## orthorhombic Co$_{2}$Fe$_{2}$Ge$_{2}$Sc in Pnnm, #58
DFT (PBE) results
formation energy: -0.3 eV/atom

## tetragonal Ge in P4$_{3}$2$_{1}$2, #96, +2.4% strain along [110], no Poisson relaxation
DFT (PBE) results
mean distance to the nearest neighbour: 2.537 Å
shortest distance from Ge to its first shell of neighbours: 2.535 Å
longest distance from Ge to its first shell of neighbours: 2.567 Å

## Zr3Si3N8 in R3
DFT (PBE) results
hole mass (harmonic mean over directions): 1.509 m_e

## cubic Cu$_{2}$Mg in Fd-3m, #227
DFT (PBE) results
volume: 15 Å³/atom
observed: volume = 14.42 Å³/atom (diffraction)

## trigonal CrN$_{3}$TaW in P3m1, #156
DFT (PBEsol) results
density of states within about 0.2 eV of the Fermi level: 0.591 states/eV per atom
spin polarisation near the Fermi level: 3.61 %
largest spin moment on one atom: 0.112 μB

## B1 MgO, uniaxial strain ε = -1.5% along [110]
PW91 results
hole mass (harmonic mean over directions): 0.858 m_e
energy relative to the unstrained cell: 2.000 meV/atom
uniaxial stress, positive in tension: -4.473 GPa

## NbSSe, freestanding sheet, +0.75% in-plane biaxial strain
DFT (PBE) results
density of states within about 0.2 eV of the Fermi level: 0.950 states/eV per atom
energy relative to the unstrained cell: 1.240 meV/atom
mean in-plane stress, positive in tension: 0.963 N/m

## trigonal MnNiSeTe in P3m1, #156
DFT (PBE) results
density: 7.089 g/cm³
mean distance to the nearest neighbour: 2.623 Å
lattice constant a: 3.894 Å
lattice constant c: 5.712 Å
mean distance from the Ni site to its 7 nearest neighbours: 2.633 Å